{"formula": "Tl2Mg2Pt3Se6", "sg": "#166", "xc": "HSE06", "theoretical E_gap [eV]": 1.78}
{"formula": "ScNiGe2", "sg": "Cmcm", "xc": "r2SCAN", "D_calc [g cm⁻³]": 6.39, "formation energy ΔE_cp relative to the most competing phases [meV per atom]": 70, "atomization energy per atom [eV atom⁻¹]": 4.68, "N(E_F) [per eV per atom]": 0.38}
{"formula": "BaFe2S3", "sg": "#63", "xc": "r²SCAN+rVV10", "V/N [Å³/atom]": 22.0, "measured": "volume 21.70 Å³/atom (diffraction)"}
{"formula": "β-Cu2P2O7", "sg": "C2/m", "xc": "PBE", "E_form [eV atom⁻¹]": -1.57}
{"formula": "rock-salt SrO", "sg": "Fm-3m", "xc": "HSE06", "E_form [eV atom⁻¹]": -2.76, "measured": "formation enthalpy -141.1 kcal/mol (298 K)"}
{"formula": "Fe5AlSi2", "sg": "R-3m", "xc": "r2SCAN", "highest magnetic moment on any atom [Bohr magnetons]": 2.73, "saturation magnetic polarisation J_s [T]": 0.00, "absolute spin polarisation at the Fermi level [%]": 0.0, "energy of the lowest non-ferromagnetic order relative to the ferromagnetic state [meV per magnetic atom]": -6.4}
{"formula": "K2TlFe3O6", "sg": "P1", "xc": "r2SCAN", "D_calc [g cm⁻³]": 4.32, "atomization energy per atom [eV atom⁻¹]": 4.49}
{"formula": "InNbF6", "sg": "#148", "xc": "r2SCAN", "theoretical minimum direct band gap [eV]": 3.07}
{"formula": "RbCN", "sg": "#160", "xc": "r2SCAN", "magnetic moment per atom [μB/atom]": 0.00}
{"formula": "TiMnB4", "sg": "P6/mmm", "xc": "r2SCAN", "magnetic moment per atom [μB/atom]": 0.00}
{"formula": "CaC2-II", "sg": "C2/c", "xc": "r2SCAN", "magnetic moment per atom [μB/atom]": 0.00}
{"formula": "K3FeO3", "sg": "#12", "xc": "r2SCAN", "D_calc [g cm⁻³]": 2.96, "atomization energy per atom [eV atom⁻¹]": 3.87}
{"formula": "LiGdCl4", "sg": "#88", "xc": "r2SCAN", "theoretical E_gap [eV]": 3.55}
{"formula": "LiAlH4", "sg": "#20", "xc": "r2SCAN", "magnetic moment per atom [μB/atom]": 0.00}
{"formula": "MnFePt2", "sg": "P4/mmm", "xc": "PBE", "V/N [Å³/atom]": 14.3}
{"formula": "RbFeBr3", "sg": "#72", "xc": "r2SCAN", "highest magnetic moment on any atom [Bohr magnetons]": 3.47, "saturation magnetic polarisation J_s [T]": 0.00, "energy of the lowest non-ferromagnetic order relative to the ferromagnetic state [meV per magnetic atom]": -95.2, "measured": "RbFeBr3 (P63cm): ordered moment 2.7 μB (powder, for Fe, 1.7 K, collinear model, one-third of Fe moments zero, neutron diffraction)"}